DFT results

Formula; Space group; experiment; Theory; Remark; Result
rhombohedral MnCuS2; R3m, rhombohedral; -; r2SCAN; the magnetic order is undecided; "largest atomic moment 3.91 μB; magnetisation 0.68 T; size of the spin polarisation at Fermi level 99 %; lead of parallel spins over the best other order 1 meV per magnetic atom"
AgW19Te6Se32; R3; -; r2SCAN+rVV10; the magnetic order is undecided; "largest atomic moment 0.09 μB; magnetisation 0.01 T; size of the spin polarisation at Fermi level 0.00 %"
tetragonal Ag4SiO5; I-4, tetragonal; -; r2SCAN; -; "largest atomic moment 0.59 μB; magnetisation 0.17 T; size of the spin polarisation at Fermi level 100 %"
orthorhombic SnNi2Co2Mn2Ge; Pmmm, orthorhombic; -; r2SCAN; -; "largest atomic moment 3.70 μB; magnetisation 1.24 T; size of the spin polarisation at Fermi level 22 %; lead of parallel spins over the best other order 137 meV per magnetic atom"
tetragonal Ru2GdSi2; I4/mmm, tetragonal; ordered moment 6.98 μB (tetragonal ThCr2Si2-type, for Gd, 5 K, neutron powder diffraction), saturation moment per atom 1.4 μB (ThCr2Si2-type tetragonal, forced ferromagnetic, single crystal, 5 K, magnetization); r2SCAN; -; "largest atomic moment 7.10 μB; magnetisation 1.00 T; size of the spin polarisation at Fermi level 13 %; lead of parallel spins over the best other order 5 meV per magnetic atom"
trigonal Pt2Mn7I14; P-3, trigonal; -; r2SCAN+U+rVV10; the magnetic order is undecided; "largest atomic moment 4.63 μB; magnetisation 0.08 T; lead of parallel spins over the best other order -5 meV per magnetic atom"
hexagonal Ni2Y2I; P6_3/mmc, hexagonal; -; r2SCAN; the magnetic order is undecided; "largest atomic moment 0.10 μB; magnetisation 0.01 T; size of the spin polarisation at Fermi level 24 %; lead of parallel spins over the best other order 1 meV per magnetic atom"
cubic Mo2Al3Y3O12; Ia-3d, cubic; -; r2SCAN+U; the magnetic order is undecided; "largest atomic moment 1.77 μB; magnetisation 0.00 T; lead of parallel spins over the best other order -2 meV per magnetic atom"
orthorhombic Ir4Pt3PdNi8O32; Pmm2, orthorhombic; -; r2SCAN; -; "largest atomic moment 1.49 μB; magnetisation 0.01 T; size of the spin polarisation at Fermi level 12 %; lead of parallel spins over the best other order -8 meV per magnetic atom"
orthorhombic V2MnO3; Cmcm, orthorhombic; -; r2SCAN; -; "largest atomic moment 4.05 μB; magnetisation 0.00 T; lead of parallel spins over the best other order -387 meV per magnetic atom"
monoclinic NiTiP2O8; C2/m, monoclinic; -; r2SCAN+U; -; "largest atomic moment 1.72 μB; magnetisation 0.00 T; lead of parallel spins over the best other order -1 meV per magnetic atom"
rhombohedral Ga4Co5As2; R-3m, rhombohedral; -; r2SCAN; -; "largest atomic moment 0.88 μB; magnetisation 0.00 T; size of the spin polarisation at Fermi level 0.00 %; lead of parallel spins over the best other order -4 meV per magnetic atom"
tetragonal SnNi2Y5; I4/mcm, tetragonal; -; r2SCAN; -; "largest atomic moment 0.04 μB; magnetisation 0.02 T"
Sr16Ca7NiTiW7O48; P1; -; r2SCANh; -; "largest atomic moment 1.80 μB; magnetisation 0.02 T"
tetragonal uranium boron carbide; I4_1/amd, tetragonal; -; r2SCAN; -; "largest atomic moment 1.08 μB; magnetisation 0.03 T; size of the spin polarisation at Fermi level 1 %; lead of parallel spins over the best other order -34 meV per magnetic atom"
inverse spinel nickel aluminum oxide; P4_122, tetragonal; -; r2SCAN+U; -; "largest atomic moment 1.68 μB; magnetisation 0.00 T; lead of parallel spins over the best other order -3 meV per magnetic atom"